Calculated properties

Q: What does DFT (PBE) give for HfZrO4 (Pc) (+1% uniaxial strain along [100])?
A: The lattice parameter a is 5.227 Å, the unit-cell parameter b is 5.209 Å, the unit cell dimension c is 5.361 Å, the density is 7.711 g/cm3, the nearest-neighbor distance averaged over all atoms is 2.094 Å and the d$_{min}$(Zr–first shell) is 2.058 Å.

Q: What does r2SCAN+D3(BJ)-ATM give for YInGa6N8 (C2/m)?
A: The volume per atom is 10.6 Å^3/atom.

Q: What does MS2 give for Ag2CuSn (Pmn21) (remark: doubtful: it includes the strain energy of another functional's geometry)?
A: The formation energy from the elements is 0.00 eV atom⁻¹.

Q: What does PBE0@PBE give for M-type LuTaO4 (C2/c)?
A: The calculated lowest direct bandgap is 6.760 eV.

Task: estimate the DFT-LDA result for GaBNAs (P$\bar{6}$m2) (under 2 GPa pressure).
Answer: calculated band-gap energy 0.00 eV

Task: estimate the r2SCAN meta-GGA result for B2 RuTi.
Answer: density of states within about 0.2 eV of the Fermi energy 0.222 states/eV per atom, average electron speed at the Fermi level 7.463 10⁵ m/s, shear modulus (VRH average) 118.8 GPa, VRH Young's modulus 304.2 GPa, elastic stiffness coefficient c$_{11}$ 456.5 GPa and elastic stiffness coefficient c$_{12}$ 117.8 GPa

When SnAgLi2 (F-43m) is measured, the volume is 17.58 Å³/atom (diffraction).
Q: What does PBEsol+D3(BJ) give for SnAgLi$_{2}$ (F$\bar{4}$3m)?
A: The volume per atom is 16.0 Å^3/atom.

Task: estimate the DFT (PBE) result for Co2TiRuSi8 (Pmm2) (on the lattice of Co2NiRuSi8).
Answer: density of states within about 0.4 eV of the Fermi energy 0.391 states/eV per atom

Experimentally, MgS (Fm-3m) has a volume of 17.61 Å³/atom (diffraction).
Task: estimate the DFT (PBE) result for MgS (R3m).
Answer: volume per atom 23.1 Å^3/atom

Q: What does DFT-LDA give for Re2SSe3 (P3m1, No. 156)?
A: The formation energy from the elements is -0.22 eV atom⁻¹.

Q: What does PET-MAD-S 1.6+D3(BJ) (machine-learned potential) give for Al$_{2}$AgKF$_{8}$ (Cmmm)?
A: The wavenumber of the lowest-lying optical phonon at the Brillouin zone centre (negative if imaginary) is -110.1 cm-1.

Task: estimate the DFT (PBE) result for FeSc$_{2}$O$_{3}$S (P$\bar{6}$m2) (remark: doubtful).
Answer: density of states within about 0.2 eV of the Fermi energy 0.122 states/eV per atom and spin polarization near the Fermi level -34.25 %

Task: estimate the rSCAN result for Cu (Fm$\bar{3}$m).
Answer: density of states within about 0.2 eV of the Fermi energy 0.284 states/eV per atom and average electron speed at the Fermi level 11.66 10⁵ m/s

Q: What does TPSS give for MoTiN$_{2}$ (P$\bar{6}$m2) (at the lattice parameters of ZrMoN$_{2}$)?
A: The density of states within about 0.2 eV of the Fermi energy is 0.505 states/eV per atom and the average electron speed at the Fermi level is 3.499 10⁵ m/s.

In the lab, InSb (F-43m) shows a density of 5.78 g/cm³ (cubic) and a = 6.479 Å (zincblende).
Q: What does r2SCAN meta-GGA give for zinc-blende InSb (F$\bar{4}$3m)?
A: The density is 5.578 g/cm3, the nearest-neighbor distance averaged over all atoms is 2.839 Å, the lattice parameter a is 6.556 Å and the average distance from the In site to its 4 nearest neighbors is 2.839 Å.

Q: What does HSE06@PBE give for ordered Li$_{2}$HgSi$_{0.5}$Ge$_{0.5}$O$_{4}$ (Pm)?
A: The calculated lowest direct bandgap is 3.434 eV.

Q: What does r2SCAN meta-GGA give for Mo$_{2}$CrTaP$_{4}$ (Pmm2)?
A: The density of states within about 0.2 eV of the Fermi energy is 0.436 states/eV per atom.

Task: estimate the DFT (PBEsol) result for Hf$_{2}$SnBaO$_{6}$ (Amm2) ([100] axis strained by +1.5%, remaining dimensions unchanged).
Answer: calculated lowest direct bandgap 3.375 eV

Q: What does DFT (PBEsol) give for MoZrN$_{2}$ (P$\bar{3}$m1) ((0001) biaxial strain, ε = +0.5%)?
A: The perpendicular strain ε$_{⊥}$ along the (0001) normal is -0.279 %.

In the lab, unstrained Ag2O (Pn-3m) shows a volume of 17.98 Å³/atom (diffraction).
Task: estimate the DFT (PBE) result for hexagonal Ag$_{2}$O (uniaxially strained by +1% along [11$\bar{2}$0]).
Answer: volume per atom 14.8 Å^3/atom

Task: estimate the DFT (PBEsol) result for Ti$_{2}$HfPb$_{3}$O$_{9}$ (P4/mmm).
Answer: volume per atom 12.7 Å^3/atom

As measured, unstrained MgF2 (P42/mnm) has a band gap of 12.2 eV.
Q: What does GW (G0W0 from PBE) give for rutile MgF$_{2}$ (P4$_{2}$/mnm) ((001) biaxial strain, ε = -1.6%)?
A: The calculated band-gap energy is 11.27 eV.

Q: What does PET-OMAD-S (machine-learned potential) give for ordered Si$_{0.5}$Ge$_{0.5}$ (P$\bar{3}$m1) ((0001) biaxial strain, ε = +4.5%)?
A: The strain-induced change in total energy is 42.91 meV per atom and the ⟨σ$_{∥}$⟩ (tension positive) is 6.645 GPa.

Task: estimate the CHGNet 0.3.0 (machine-learned potential) result for Au$_{2}$Be (I4/mmm) (remark: doubtful: it relaxed to a cell whose proportions differ from the given one's by over 8%).
Answer: volume per atom 15.2 Å^3/atom